{"formula": "Ta2VSi2Ge", "sg": "Cmmm", "xc": "GGA-PBEsol", "ΔHf [eV/atom]": -0.24}
{"formula": "half-Heusler SnPdZr", "case": "under biaxial strain of +1% in the (111) plane", "observed": "unstrained SnPdZr (F-43m): volume = 21.05 Å³/atom (diffraction)", "xc": "SCAN0", "atomic volume [Å³/atom]": 21.2}